Compound & Symmetry & System & Theory & Remark & Result & experiment \\
\hline
KH & Fm-3m & on the lattice of RbH & GW (G₀W₀@PBE) & - & calculated energy band gap 5.96 eV & - \\
B4As3N & P-43m & - & PBEsol & - & bulk modulus B0 169 GPa & - \\
zinc-blende AlAs & - & (001) biaxial strain, ε = -0.75% & PBEsol & - & calculated energy band gap 1.28 eV & unstrained AlAs (cubic, F-43m): band gap 2.16 eV (indirect) \\
TaNbC2 & P4/mmm & - & MACE-MPA-0 (machine-learned potential) & - & c44 165.3 GPa; ν (Hill average) 0.268; longitudinal acoustic velocity (polycrystalline average) 7.577 km s⁻¹; S-wave velocity of the polycrystalline material 4.268 km s⁻¹; ΘD (elastic) 629.7 K & - \\
Mo & Im-3m & at 10 GPa & vdW-DF-C09 & - & calculated energy band gap 0.00 eV & Mo (Im-3m) at ambient pressure: band gap 0 eV (a metal, no gap) \\
Sc2BC2 & I4/mmm & - & PBEsol & - & cell volume per atom 11.5 A^3/atom & - \\
YGaN2 & P-4m2 & - & LDA & - & effective mass of electrons 0.22 m0 & - \\
BeZnS2 & P-4m2 & -1.2% uniaxial strain along [001] & PBE & doubtful & effective mass of electrons 0.42 m0 & - \\
Zn2HgTe3 & I-4m2 & - & PBEsol & - & heat of formation -0.30 eV atom⁻¹ & - \\
ordered AlAs0.5Sb0.5 & P-4m2 & -1.2% axial strain in the [001] direction & GW (G₀W₀@PBE) & - & calculated energy band gap 1.29 eV & - \\
NaCl-type YS & - & external pressure of 1 GPa & PBE & - & N(E) within ~0.2 eV of EF 0.441 states/eV per atom; mean carrier speed at the Fermi energy 9.071 10⁵ m/s & - \\
ordered Ga0.5Al0.5N & P4/mmm & -1% axial strain in the [001] direction & PET-OMat-S (machine-learned potential) & without LO-TO splitting & top zone-centre optical mode 651 cm-1 & - \\
MoGeSi & Fdd2 & - & r2SCAN & doubtful & N(E) within ~0.2 eV of EF 0.195 states/eV per atom & - \\
NaNGeO & R3m & - & PBEsol & - & effective mass of electrons 0.29 m0 & - \\
Pd2SrAs2 & I4/mmm & - & r2SCAN & - & N(E) within ~0.2 eV of EF 0.379 states/eV per atom & - \\
BN & F-43m & +1.2% axial strain in the [001] direction & HSE06@PBE & - & calculated energy band gap 5.74 eV & unstrained BN (cubic, F-43m): band gap 6.4 eV \\
TiNbCN & P3m1 & - & r2SCAN & - & cell volume per atom 10.7 A^3/atom & - \\
AuGa2 & Fm-3m & +2.4% uniaxial strain along [001] & WC & - & calculated energy band gap 0.00 eV & unstrained AuGa2 (CaF2 type, Fm-3m): band gap 0 eV (a metal, no gap) \\
D022 VAl3 & I4/mmm & - & PBE & - & cell volume per atom 14.7 A^3/atom & - \\
PbSn3Te4 & Pm-3m & - & PBE & - & bulk modulus B0 41 GPa & - \\
delta′-NbN & - & +2% (0001) biaxial strain, out-of-plane dimension fixed & PBEsol & without LO-TO splitting & top zone-centre optical mode 628 cm-1 & - \\
In2PdNi3 & P-6m2 & - & PBEsol & - & intrinsic resistivity at 300 K 50.3 μΩ-cm & - \\
β-cristobalite SiO2 & I-42d & +2% axial strain in the [001] direction & PBEsol & without LO-TO splitting & top zone-centre optical mode 1109 cm-1 & unstrained SiO2 (rutile (stishovite), P42/mnm): highest zone-centre phonon 967 cm⁻¹ (Raman scattering) \\
ordered Ge0.25Si0.75 & R3m & - & PBEsol & - & mh* (harmonic average over directions) 0.184 m0; arithmetic mean of the Voigt and Reuss shear moduli 59.51 GPa; modulus of elasticity (Hill average) 145.5 GPa; c11 174.6 GPa; c12 48.72 GPa & - \\